Simulation summary

## LiGaSe<sub>2</sub> (Ibam)
r²SCAN+D3(BJ) results
cell volume per atom: 22.0 Å3/atom
measured: LiGaSe2 (Pna21): volume 22.98 Å³/atom (diffraction)